Computed values

When BaCa2Sb2 (barium calcium antimonide) [#36] is calculated with PBE+D3, the average volume per atom is 36.4 A^3/atom.

When Pb4SSe3 [#25] is calculated with GW (G0W0@PBEsol) (remark: doubtful: the step to a band edge, which was taken from another method's bands, may not hold here), the calculated E_g is 0.49 eV.

We ran DFT-LDA on ZnSnN2 (zinc tin nitride) [#187] and found that its average volume per atom is 14.2 A^3/atom.

We ran DFT-LDA on Sn5CdO6 [P4mm] and found that its average volume per atom is 16.6 A^3/atom.

When intermetallic PdAuSn8 [#21] ((100) in-plane biaxial strain of -3%) is calculated with r2SCAN meta-GGA (remark: doubtful), the near-Fermi-level density of states (DOS, window half-width ≈ 0.2 eV) is 0.377 states/eV per atom and the E_strained − E_unstrained is 13.39 meV/atom.

When W2SSeTe2 [#156] (under 2 GPa pressure) is calculated with HSE06@PBE, the calculated minimum direct energy gap is 1.573 eV.

We ran DFT (PBE) on In3GaO6 (indium gallium oxide) [#146] and found that its average volume per atom is 12.4 A^3/atom.

When CO2 (cubic, Pa-3) is measured, the density is 1.56 g/cm³ (194 K). When CO2 [P6222] is calculated with DFT-LDA, the ρ_calc is 3.093 g/cc, the average nearest-neighbour interatomic distance is 1.376 Å, the unit-cell parameter a is 4.213 Å, the unit-cell parameter c is 4.611 Å and the shortest interatomic distance involving C is 1.376 Å.

When Sc3GaO6 (scandium gallium oxide) [#155] (R32-ordered, unlike-pair fraction 50%) is calculated with r2SCAN meta-GGA (remark: doubtful: it includes the strain energy of another functional's geometry), the total energy with respect to the R3-ordered phase is 9.345 meV/atom.

We ran rev-vdW-DF2 on CrTeO6 [#31] and found that its average volume per atom is 11.4 A^3/atom.

When C3GeSi6 [#160] is calculated with GFN1-xTB (tight binding), the Voigt–Reuss–Hill shear modulus is 60.81 GPa, the modulus of elasticity (Hill average) is 155.7 GPa, the elastic stiffness c11 is 188.4 GPa, the elastic stiffness c12 is 62.63 GPa, the elastic stiffness c13 is 76.67 GPa and the elastic stiffness c33 is 274.9 GPa.

When Sn2STe [#6] is calculated with r2SCAN meta-GGA, the directional harmonic mean hole mass ⟨1/m_h*⟩⁻¹ is 0.231 mₑ.

When B2NP [#187] is calculated with rev-vdW-DF2, the lowest zone-center optical phonon frequency (negative if imaginary) is -227.0 cm-1.

We ran DFT (PBE) on half-Heusler TiPtGe [#216] and found that its total (electronic + ionic) dielectric constant is 25.0.

Experimentally, unstrained CoFe (Pm-3m) has a volume of 11.66 Å³/atom (diffraction). When CoFe [Pm-3m] (+1% uniaxial strain along [111]) is calculated with DFT-LDA, the average volume per atom is 10.7 A^3/atom.

We ran DFT-LDA on CuAlCl4 (copper aluminum chloride) [#10] (-1.2% strain applied along the [100] axis) and found that its electron band mass is 0.42 mₑ.

In experiments on FeP2 (Pnnm), the formation enthalpy is -42 kcal/mol (298 K). We ran DFT (PBE) on zuktamrurite (FeP2) and found that its heat of formation is -0.56 eV per atom.

When NiPS3 (monoclinic layered, C2/m) is measured, a = 5.811, b = 10.089, c = 6.628 Å (on the paper's own axes). We ran PBE+D3(BJ) on NiPS3 [#12] (+1.2% strain applied along the [010] axis) (remark: not the ground state) and found that its unit-cell parameter a is 5.744 Å, its length of lattice vector b is 10.09 Å, its unit-cell parameter c is 6.434 Å, its ρ_calc is 3.466 g/cc, its average nearest-neighbour interatomic distance is 2.122 Å and its shortest bond length from S to its first coordination sphere is 2.049 Å.

We ran DFT (PBE) on Ta4Nb2N3 (tantalum niobium nitride) [#8] ((001) in-plane biaxial strain of +2%, no out-of-plane cell relaxation) and found that its near-Fermi-level density of states (DOS, window half-width ≈ 0.2 eV) is 0.390 states/eV per atom.

When Ge2SbGaTe5 [P3m1] (+2.4% biaxial strain in the (0001) plane) is calculated with rev-vdW-DF2, the E_strained − E_unstrained is 6.134 meV/atom and the half-trace of the in-plane stress tensor (compression negative) is 1.424 GPa.

When Al2TaCo3 [Cm] is calculated with PET-OMat-S (machine-learned potential) (remark: without LO-TO splitting), the highest phonon wavenumber at q = 0 (without LO–TO splitting) is 401 cm-1.

We ran AM05 on intermetallic CuSc [#63] and found that its heat of formation is -0.19 eV per atom.

We ran HSE03 on a sheet of SnGePCl (+0.75% biaxial strain in its plane) and found that its calculated E_g is 1.49 eV.

When a sheet of HfZrSeS3O2 is calculated with DFT (PBEsol) (remark: doubtful), the E_vac − E_VBM is 5.16 eV.